{"formula": "As2Cu3K2Rb", "sg": "R-3m, rhombohedral", "xc": "HSE06", "theoretical widest gap in the density of states around EF [eV]": 2.065, "theoretical gap between the highest occupied and lowest unoccupied levels [eV]": 2.065}
{"formula": "La2O6SnSr", "sg": "P21/c, monoclinic", "case": "Nb-on-Sn substitution, 1 in 4", "xc": "BLYP", "total magnetization of the cell [μB]": 0.970, "maximum local spin moment [μB]": 0.628}
{"formula": "paramontroseite O2V", "sg": "Pnma, orthorhombic", "case": "(100) slab, 4.6 Å film", "xc": "PBEsol", "surface formation energy [J/m^2]": 0.53}
{"formula": "MoPt2-type Pt2W", "xc": "LDA", "N(E) within ~0.4 eV of EF [states/eV per atom]": 0.509}
{"formula": "AlPd2Sr2", "sg": "Fdd2, orthorhombic", "case": "(100) slab, 5.1 Å film", "xc": "PBEsol", "E_vac − EF [eV]": 2.89}
{"formula": "Hf3S4Te2", "sg": "P3m1, trigonal", "case": "Ta-on-Hf substitution (site 2 of 3), 1 in 12", "xc": "PET-OMat-S (machine-learned potential)", "remark": "doubtful: it includes the strain energy of another functional's geometry", "ΔE_sub [eV]": 2.25}
{"formula": "PdRh2Ti3", "sg": "P4/mmm, tetragonal", "case": "(110) slab, 6.1 Å film", "xc": "r2SCAN", "⟨dNN⟩ [Å]": 2.596, "slab thickness between the outermost nuclei [Å]": 4.666, "shortest interatomic contact [Å]": 2.550}
{"formula": "NbRh", "sg": "P4/mmm", "case": "(101) surface, 4.6 Å film", "xc": "HSE06", "remark": "doubtful: it includes the strain energy of another functional's geometry", "surface formation energy [J/m^2]": 2.29}
{"formula": "AsBiSr", "sg": "Cmcm, orthorhombic", "xc": "r2SCAN", "cell volume per atom [Å^3/atom]": 30.8}
{"formula": "La4O12Ti3", "sg": "R-3, rhombohedral", "case": "Pd-on-Ti substitution (site 1 of 2), 1 in 6", "xc": "HSE06", "ΔE_sub [eV]": 9.07}
{"formula": "As2GaIn5Sb4", "sg": "Pm, monoclinic", "case": "neutral In vacancy (site 2 of 5), 24-atom cell, from the pure elements", "xc": "r2SCAN", "remark": "doubtful: it includes the strain energy of another functional's geometry", "energy of formation [eV]": 0.73}
{"formula": "Au3Pt", "case": "(110) thin film, about 8 Å thick ({100} on the underlying cubic axes)", "xc": "LDA", "N(E) within ~0.2 eV of EF [states/eV per atom]": 0.419}
{"formula": "NbS4Se4Sn2Ta", "sg": "P-1, triclinic", "xc": "LDA", "N(E) within ~0.4 eV of EF [states/eV per atom]": 0.363}
{"formula": "AsNi4P3Yb2", "sg": "Amm2, orthorhombic", "xc": "MACE-MPA-0 (machine-learned potential)", "shear modulus (VRH average) [GPa]": 59.05, "polycrystalline Young's modulus (Hill) [GPa]": 151.7, "highest Γ-point phonon frequency of the simulation cell [cm⁻¹]": 357.5, "energy relative to the composition-weighted average of YbNi2P2 and YbNi2As2 in their I4/mmm forms [meV per atom]": 4.239, "VRH Poisson's ratio": 0.284, "speed of sound (longitudinal, polycrystalline) [km s⁻¹]": 4.794}
{"formula": "Co3Pt4Ni", "sg": "I4/mmm", "xc": "EV93", "N(E) within ~0.2 eV of EF [states/eV per atom]": 1.082, "spin polarisation near the Fermi level [%]": -65.33, "maximum local spin moment [μB]": 2.009}
{"formula": "L12 AgPt3", "sg": "Pm-3m, cubic", "case": "Ga-on-Pt substitution, 8.33% Ga", "xc": "r2SCAN", "cell parameter a [Å]": 3.965, "doped-site bond distance d_avg, averaged over the 12 nearest neighbours [Å]": 2.786, "atomic volume change ΔΩ/Ω0 [%]": -0.286}
{"formula": "PRuY", "sg": "P-62m, hexagonal", "case": "Ni-on-Ru substitution, 1 in 9", "xc": "r2SCAN+rVV10", "N(E) within ~0.4 eV of EF [states/eV per atom]": 0.354}
{"formula": "CaGeZn", "sg": "P63/mmc, hexagonal", "case": "(11-20) slab, 6.4 Å film", "xc": "PBEsol", "theoretical E_gap [eV]": 0.00}
{"formula": "L21 AlCo2Nb", "case": "Ir-on-Co substitution, 1 in 16", "xc": "PBEsol", "N(E) within ~0.4 eV of EF [states/eV per atom]": 0.567, "spin polarisation near the Fermi level [%]": 0.91, "total magnetization of the cell [μB]": 15.69, "maximum local spin moment [μB]": 1.085}
{"formula": "RhSbV", "sg": "F-43m, cubic", "case": "(110) slab, 4.2 Å film", "xc": "PBEsol", "surface formation energy [J/m^2]": 1.43}
{"formula": "ordered ZnS0.4Se0.6", "sg": "Cm, monoclinic", "case": "P-on-Se substitution (site 2 of 3), 1 in 9", "xc": "WC", "remark": "doubtful: it includes the strain energy of another functional's geometry", "ΔE_sub [eV]": 1.85}
{"formula": "Ca2FN", "sg": "Fd-3m, cubic", "case": "(001) slab, 9.9 Å film", "xc": "N12", "ionization energy [eV]": 2.62}
{"formula": "S8V5", "sg": "C2/m, monoclinic", "xc": "BLYP", "N(E) within ~0.4 eV of EF [states/eV per atom]": 0.778, "spin polarisation near the Fermi level [%]": 15.20, "maximum local spin moment [μB]": 1.448, "measured": "ordered moment = 1.5 μB (for V, neutron diffraction)"}
{"formula": "CaIn2Ge2", "sg": "P-3m1", "case": "(11-20) surface, 6.6 Å film", "xc": "r2SCAN", "theoretical E_gap [eV]": 0.00}